With r²SCAN+D3(BJ), we obtain for Ti2NbSnS8 (No. 10) a mean Ti-site bond distance (CN = 6) of 2.440 Å.

With evGW0@r²SCAN, we obtain for orthorhombic MoF6 (+1.5% strain along [001], no Poisson relaxation) a computed bandgap of 8.23 eV.

With GGA-PBEsol, we obtain for FePt3Ni3 (No. 160) a near-Fermi-level density of states (DOS, window half-width ≈ 0.2 eV) of 1.275 states/eV per atom, a spin polarisation near the Fermi level of -56.37 % and a maximum local spin moment of 2.777 μ_B.

With PBEsol+DMFT, we obtain for NaAg3TiTe4 (No. 215) a highest long-lived on-site d-electron moment in the paramagnetic (PM) phase of 0.059 μ_B and a largest instantaneous d-shell magnetic moment of 1.582 μ_B.

With GGA-PBEsol, we obtain for Mn2Co21B6 (No. 225) (at 3 GPa) a magnetic moment per atom of 0.82 μ_B/atom.

Calculations on Ba2LaRuO6 (No. 148) (uniaxial strain ε = +1.6% along [1-100]) with WC yield a maximum local spin moment of 1.965 μ_B. Experimentally, unstrained Ba2LaRuO6 (P-1) has an ordered moment of 1.96 μB (powder, for Ru, neutron diffraction).

Calculations on TaRh2Al5 (I4/mmm) with AM05 (remark: doubtful: it includes the strain energy of another functional's geometry) yield a formation energy of -0.65 eV per atom.

Calculations on ordered HgGeP0.5As1.5 (No. 7) with r2SCAN meta-GGA yield a volume per atom of 24.7 Å3/atom.